crystal	space group	case	measured	method	remark	result
orthorhombic PbSrHfTiO₆	Pmm2	lattice fixed to that of BaSrHfTiO₆	-	LDA+U	-	calculated E_gap 2.64 eV
GaAlN2	P3m1	-2% uniaxial strain along [1-100]	-	AM05	-	electron band mass 0.23 mₑ
SrPbGe2O6	P4/mmm	+0.75% uniaxial strain along [001]	-	r²SCAN	-	calculated E_gap 0.23 eV
monoclinic bismuth niobium selenide (BiNbSe₄)	P2/m	(100) plane strained biaxially by +1.5%	-	PBE+D3(BJ)	-	lattice constant a 5.698 angstrom; unit cell dimension b 3.778 angstrom; lattice parameter c 7.057 angstrom; crystal density 6.759 g cm⁻³; average nearest-neighbor distance ⟨d_NN⟩ 2.650 angstrom; shortest center-to-vertex distance in the Nb coordination polyhedron 2.579 angstrom
orthorhombic Al₃PAs₂	Cmc2₁	-	-	r²SCAN	-	calculated E_gap 2.18 eV
HfSnS₂Te₂	-	isolated sheet, +3% in-plane uniaxial strain perpendicular to the shortest lattice vector	-	r²SCAN	-	average DOS within approximately ±0.2 eV of the Fermi level 0.235 states/eV per atom
tetragonal In₃AsSb₂	I4̄m2	-	-	SCAN	-	calculated E_gap 0.00 eV
trigonal Zn₆S₅Se	P3m1	(0001) plane strained biaxially by +0.75%	-	PET-OMat-S (machine-learned potential)	-	average volume per atom 21.0 A^3/atom
monoclinic indium aluminum oxide (InAlO₃)	Cc	-	-	BLYP	-	average volume per atom 15.9 A^3/atom
monoclinic LiSb₃O₈	P2₁/c	pressurized to 3 GPa	LiSb3O8 (P21/c) at ambient pressure: volume 11.20 Å³/atom (diffraction)	PET-OMat-S (machine-learned potential)	-	average volume per atom 11.5 A^3/atom
trigonal strontium calcium oxide (Sr₂CaO₃)	P3̄m1	(0001) plane strained biaxially by -1.2%	-	GGA-PBE	without LO-TO splitting	ω_max(Γ) 465 cm⁻¹
trigonal hafnium tantalum niobium nitride (HfTa₂NbN₄)	P3m1	P3m1 ordering, 10% unlike pairs	-	GGA-PBEsol	-	crystal density 13.44 g cm⁻³; average nearest-neighbor distance ⟨d_NN⟩ 2.195 angstrom; lattice constant a 2.985 angstrom; lattice parameter c 22.08 angstrom
trigonal magnesium cadmium oxide (Mg₃Cd₅O₈)	P3m1	-	-	GGA-PBEsol	-	ΔH_f -1.59 eV/atom
orthorhombic zirconium oxide	Pbcn	lattice fixed to that of TiO₂	unstrained ZrO2 (phase not stated): band gap 5.8 eV (indirect)	B3LYP	-	calculated E_gap 6.06 eV
YSc3AlInN6	Pmm2	-1.6% uniaxial strain along [100]	-	MACE-MPA-0 (machine-learned potential)	-	energy difference ΔE with respect to the unstrained lattice 3.356 meV/atom; uniaxial stress (tension positive) -5.734 GPa
trigonal intermetallic SrMg₂Bi₂	P3̄m1	uniaxial strain ∥ [112̄0]: +2.4%	-	PBE+D3(BJ)	-	calculated lowest direct band-gap energy E_dir 0.431 eV
rhombohedral SiGe	R3̄m	under biaxial strain of +2% in the (0001) plane, other dimensions fixed	-	GFN1-xTB (tight binding)	-	wavenumber of the lowest-lying optical phonon at the Brillouin zone centre (negative if imaginary) 73.13 cm⁻¹
hexagonal germanium oxide	-	-	band gap 6.6 eV (hexagonal, quartz type)	HSEsol	-	calculated E_gap 5.00 eV
rhombohedral BFO	R3c	(0001) plane strained biaxially by +1%	-	GGA-PBE	not the ground state	calculated E_gap 0.00 eV
tetragonal Hg₅S₄Te	I4̄m2	(100) plane strained biaxially by +3%	-	MACE-MPA-0 (machine-learned potential)	-	average volume per atom 30.0 A^3/atom
hexagonal praseodymium nickel germanide (PrNi₆Ge₆)	P6/mmm	-	-	GGA-PBE	-	average volume per atom 14.4 A^3/atom
cubic antiperovskite Na₃OCl	-	-	-	PBEsol+D3(BJ)	-	electron band mass 0.35 mₑ
monoclinic Ba₂Sb₂O₅	P2₁/c	(001) plane strained biaxially by -1%	-	GGA-PBE	-	average volume per atom 18.3 A^3/atom
tetragonal intermetallic LiLaAg₂	P4/mmm	+1.6% strain along [110], no Poisson relaxation	-	PW91	-	average DOS within approximately ±0.2 eV of the Fermi level 0.675 states/eV per atom; mean carrier speed at the Fermi energy 5.113 10⁵ m/s; energy difference ΔE with respect to the unstrained lattice 1.172 meV/atom; uniaxial stress (tension positive) 0.860 GPa
monoclinic tungsten tantalum silicide (W₂TaSi₃)	Cm	-	-	r²SCAN	-	calculated E_gap 0.00 eV
hafnium niobium selenide (HfNbSe₄)	-	isolated sheet	-	GGA-PBEsol	-	vacuum work function 5.01 eV
tetragonal lanthanum ruthenium aluminum oxide (La₂RuAlO₆)	P4/mmm	-	-	MACE-MPA-0 (machine-learned potential)	-	elastic constant C44 56.37 GPa; Poisson's ratio ν_H in the Hill approximation 0.342; speed of sound (longitudinal, polycrystalline) 6.422 km s⁻¹; transverse sound velocity v_t of the polycrystalline aggregate 3.147 km s⁻¹; θ_D from elastic constants 461.2 K
rhombohedral indium gallium oxide (InGaO₃)	R3̄	(0001) plane strained biaxially by +1.2%	-	GGA-PBEsol	doubtful	hole conductivity effective mass (directional harmonic mean) 2.586 mₑ
ScIn3O6	Cm	-	-	MACE-MPA-0 (machine-learned potential)	-	wavenumber of the lowest-lying optical phonon at the Brillouin zone centre (negative if imaginary) 36.78 cm⁻¹
cotunnite-type barium dihydride	-	uniaxial strain ∥ [100]: +2.4%	unstrained BaH2 (Pnma): volume 18.54 Å³/atom (diffraction)	optB88-vdW	-	average volume per atom 18.7 A^3/atom
Mo₂Te₃S	-	isolated sheet, in-plane ε_xx = ε_yy = +2.4%	-	DFT-LDA	doubtful	EA 4.05 eV
orthorhombic In₃Ga₂P₃As₂	Imm2	-	-	GGA-PBEsol	-	maximum distance from In to its first-shell neighbors 2.602 angstrom